Calculated properties

Compound, Symmetry, System, experimental value, Functional, Largest single-site spin moment (m_max) [μB]
La3LuO6, Pm, "neutral La vacancy (site 2 of 3), 30-atom cell", -, DFT-PBEsol, 0.550
wurtz-stannite Cu2FeSiS4, -, -, "ordered moment 2.9 μB (for Fe, 2 K, neutron powder diffraction)", DFT-PBEsol, 3.012